Calculated properties

compound & space group & case & theory & formation energy [eV per atom] & lab value \\
\hline
Nb2WO6(SeO3)2 & R-3 & without spin polarization & HSE06+D3 & -1.77 & - \\
Pt-In compound Pt3In8 & Pm-3m & - & r2SCAN+rVV10 & -0.44 & - \\
Mg2SeS & P4/mmm & - & r2SCAN+rVV10 & -1.56 & - \\
CuGaI2 (copper gallium iodide) & P-3m1 & - & HSE06+D3 & -0.24 & - \\
La-Ni-Ga compound LaNiGa3 & I4mm & - & r2SCAN & -0.67 & - \\
CaBiHgO3 (calcium bismuth mercury oxide) & P-3m1 & - & r2SCAN+rVV10 & -1.61 & - \\
Hf-Pd compound HfPd3 & Pm-3m & - & r2SCAN & -0.88 & HfPd3 (P63/mmc): formation enthalpy -354 kJ/mol (powder, direct synthesis calorimetry) \\
Sr-Lu-Pd compound SrLuPd2 & Fm-3m & - & r2SCAN & -0.63 & - \\
MoN2 (molybdenum nitride) & P6_3/mmc & - & r2SCAN & -0.41 & - \\
CaAs2O6 & P-31m & - & r2SCAN+rVV10 & -2.00 & - \\
K2Be3Te4 (potassium beryllium telluride) & C222 & - & r2SCAN+rVV10 & -0.70 & - \\
Ti2Pd2In & P4/mbm & - & PBE & -0.50 & - \\
EuZn2As2 (europium zinc arsenide) & P-3m1 & - & r2SCAN+rVV10 & -0.82 & - \\
ThHfAsTe2 & Cmcm & - & r2SCAN & -1.15 & - \\
Ca3Zr2Ta2N8 (calcium zirconium tantalum nitride) & C2/m & - & r2SCAN & -1.58 & - \\
Pt7Si3 & Im-3m & - & r2SCAN & -0.42 & - \\
K2La2Bi2O (potassium lanthanum bismuth oxide) & I4/mmm & - & r2SCAN+rVV10 & -1.51 & - \\
SrPaF7 & P21/m & - & r2SCAN & -4.14 & - \\
MgGa2Se4 & I-4 & - & HSE06+D3 & -0.92 & - \\
ZrTiN2 (zirconium titanium nitride) & R-3m & - & r2SCAN & -1.89 & - \\
β-HfNBr & - & - & r2SCAN+D4 & -1.95 & - \\
Pt6Sn2P (platinum tin phosphide) & I4/mmm & - & r2SCAN & -0.41 & - \\
ZrNiAl-type TbPdAl & - & - & r2SCAN & -0.92 & - \\
BaLa2ZnO5 (barium lanthanum zinc oxide) & I4/mcm & - & r2SCAN & -3.07 & - \\
SrLaSb (strontium lanthanum antimonide) & I4/mmm & - & r2SCAN & -1.07 & - \\
Nb5Te4 (niobium telluride) & I4/m & - & r2SCAN & -0.44 & - \\
KCu4Se3 (potassium copper selenide) & P4/mmm & - & PBE & -0.36 & - \\
Ni2RhZn2 & C2/m & - & r2SCAN & -0.17 & - \\
Ba2Pt2BeI2 & I4/mmm & - & r2SCAN & -1.25 & - \\
Sr(OH)2 & Pnma & - & r2SCAN & -1.97 & formation enthalpy -959 kJ/mol (298 K) \\
Ba2Ge (barium germanide) & Pnma & - & r2SCAN+rVV10 & -0.66 & - \\
DyAlO3 (dysprosium aluminum oxide) & Imma & - & r2SCAN & -3.65 & DyAlO3 (perovskite, Pnma): formation enthalpy -1794.6 kJ/mol (298 K) \\